Simulation summary

According to HSE06+D3, WS2 [P-6m2] (at 3 gigapascals) has a volume of 18.2 Å3/atom. In the lab, WS2 (R3m) at ambient pressure shows a volume of 17.74 Å³/atom (diffraction).

At the r²SCAN level, BaVCoP2 [I-4m2] shows a volume of 19.3 Å3/atom.

At the r²SCAN level, Co2Ru2Ni3 [R3m] shows a total magnetic moment per atom of 0.83 μB per atom.

At the GGA-PBEsol level, BaCdAu2As2 [P-3m1] shows an E_form of -0.46 eV/atom.

At the r²SCAN level, Ag2Zn5Al [I4/mmm] (input structure in space group I4mm) shows a ρ of 7.822 g/cm3, an average nearest-neighbor distance of 2.773 Å, a lattice constant a of 5.546 Å, a lattice parameter c of 7.864 Å and a minimum pair distance r_min around Ag sites of 2.773 Å.

At the GGA-PBEsol level, ordered Ta0.5Nb0.5MnCr [Imm2] (in the TaNbV2Cr2 lattice) shows a density of electronic states g(E) within roughly 0.2 eV on either side of the Fermi level of 1.306 states/eV per atom, a spin polarization ratio near the Fermi energy of 20.17 % and a maximum local spin moment of 1.114 Bohr magnetons.

At the r²SCAN level, Ge5Si10C [P3m1] shows an E_form of 0.16 eV/atom.

According to HSE, Sc3CoAg2 [Cmmm] (biaxial ε∥ = -1.2%, (001) plane) has a calculated bandgap of 0.00 eV.

According to PET-MAD-S 1.6 (machine-learned potential), MgCd2Te3 [C2] (+3% shear, axes [100] and [010]) has an energy difference ΔE with respect to the unstrained lattice of 1.500 meV atom⁻¹ and a shear component of the stress tensor of 0.507 GPa.

At the r2SCAN+D3(BJ) level, C30H16N9 [P-1] shows a distance from nitrogen to the furthest atom in its first coordination sphere of 1.474 Å.

At the GGA-PBEsol level, Ru2NiCuAl2 [P4mm] (at 20 GPa) shows a calculated bandgap of 0.00 eV.

At the HSE level, Sc2Pt2Al [Immm] (in the Sc2Co2Al lattice) shows a calculated bandgap of 0.00 eV.

At the r²SCAN level, Rb2SnBr2I2 [I4/mmm] (in the Rb2GeBr2I2 lattice) shows a hole eff. mass (directional harmonic avg.) of 0.083 mₑ, a G_VRH of 7.37 GPa, an E_Hill of 20.09 GPa, a single-crystal elastic constant C11 of 65.08 GPa and a single-crystal elastic constant C12 of 11.13 GPa.

At the WC level, NaRhAs [P2_13] shows a volume of 22.2 Å3/atom.

According to GFN1-xTB (tight binding), In2Al2NAs3 [Pmm2] (remark: doubtful: it relaxed to a cell whose proportions differ from the given one's by over 8%) has a volume of 20.3 Å3/atom.

At the PET-OMAD-S (machine-learned potential) level, wurtzite MgS [P63mc] (started as wurtzite) shows an energy per atom referenced to the P3m1 structure of -5.08 meV atom⁻¹.